DFT results

| Compound | Symmetry | lab value | Method | V/N [Å³ per atom] |
|---|---|---|---|---|
| Pb2YbSbO6 | #12 | - | r²SCAN | 14.1 |
| C2H6GaI3Se | #14 | - | r2SCAN+rVV10 | 20.3 |
| NiRuSbO6 | #163 | - | r2SCAN+U | 11.0 |
| Ca3P4O13 | C2/c | - | r²SCAN | 12.4 |
| KEuHgSe3 | #63 | - | r2SCAN+rVV10 | 28.8 |
| Hf3Ti2Al | #65 | - | r²SCAN | 19.6 |
| RhPtSb | F-43m | - | r²SCAN | 18.6 |
| WNi4Ir | #216 | - | r²SCAN | 11.7 |
| HfNiGa | #190 | - | r²SCAN | 15.2 |
| BaPtIn4 | #63 | - | r²SCAN | 25.9 |
| K2NaInBr6 | #14 | - | r2SCAN+rVV10 | 30.8 |
| Fe(CO3)(O2) | #1 | - | r2SCAN+U+rVV10 | 10.7 |
| TaRe3Be8 | P3m1 | - | r²SCAN | 10.1 |
| Sc3Mg2Hf | #123 | - | r²SCAN | 23.4 |
| Rb5AuO2Te | #123 | - | r2SCAN+rVV10 | 33.1 |
| La2NiAl7Ge4 | #113 | - | r²SCAN | 19.6 |
| Ca2Au5Al2 | P4/mmm | - | r²SCAN | 20.3 |
| La4Ga2N | I4/mmm | - | r²SCAN | 28.2 |
| NbCu3Zn2 | #123 | - | r²SCAN | 13.2 |
| Ti2AuZn | #123 | - | r²SCAN | 16.1 |
| Cs3Nb2Se11 | #14 | volume = 33.03 Å³/atom (296 K, diffraction) | r2SCAN+rVV10 | 32.7 |
| Zr4Rh7Ge6 | #229 | - | r²SCAN | 15.9 |
| CsThSe2F | #11 | - | r2SCAN+rVV10 | 33.2 |
| Mg3MnAu12 | #123 | - | r²SCAN | 17.2 |